Simulation summary

Measurements on TiSi2 (Fddd) find a = 4.8, b = 8.268, c = 8.552 Å (diffraction, on the paper's own axes).
Task: estimate the r2SCAN result for C54 TiSi2 in Fddd.
Answer: cell length a 4.784 Å, b 8.237 Å and lattice parameter c 8.519 Å

Q: What does PET-OMat-S (machine-learned potential) give for monoclinic Fe4Ni in C2/m, monoclinic?
A: The mean atomic volume is 11.5 Å3/atom.